First-principles data

According to EAM (force field), Ag (Fm-3m) has an atomic volume of 17.1 Å^3/atom. Experimentally, it has a volume of 17.05 Å³/atom (293 K, diffraction).
According to MACE-MPA-0 (machine-learned potential), Mg2Zn2CdO5 (Cm, monoclinic) has an atomic volume of 13.1 Å^3/atom.
At the DFT-PBEsol level, L12 LaPb3 (Pm-3m) shows an atomic volume of 29.1 Å^3/atom. When LaPb3 (Pm-3m) is measured, the volume is 29.52 Å³/atom (diffraction).
At the PET-OMat-S (machine-learned potential) level, CaZnCr4S8 (F-43m, cubic) shows an atomic volume of 19.6 Å^3/atom.
At the SevenNet-l3i5 (machine-learned potential) level, C54-titanium disilicide shows an atomic volume of 14.2 Å^3/atom. Measurements on TiSi2 (Fddd) find a volume of 14.14 Å³/atom (diffraction).
At the DFT-PBEsol level, L12 MnNi3 shows an atomic volume of 10.8 Å^3/atom. In the lab, MnNi3 (Pm-3m) shows a volume of 11.60 Å³/atom (diffraction).
According to DFT-r2SCAN, Pd4Te5Se3 (R3, rhombohedral) has an atomic volume of 23.2 Å^3/atom.
At the SevenNet-l3i5 (machine-learned potential) level, In4PSb3 (Amm2) shows an atomic volume of 34.0 Å^3/atom.
At the MACE-MPA-0 (machine-learned potential) level, yttrium niobate (YNbO4) (P21, monoclinic) shows an atomic volume of 12.5 Å^3/atom. Experimentally, YNbO4 (C2/c) has a volume of 12.36 Å³/atom (diffraction).
According to PET-OMAD-S (machine-learned potential), Cs2SnBr3I3 (Fmm2, orthorhombic) has an atomic volume of 39.3 Å^3/atom.
At the PBE+D3(BJ) level, HfSSe (P-3m1) shows an atomic volume of 22.8 Å^3/atom.
At the PW91 level, PbZnS2 (Cm, monoclinic) shows an atomic volume of 26.0 Å^3/atom.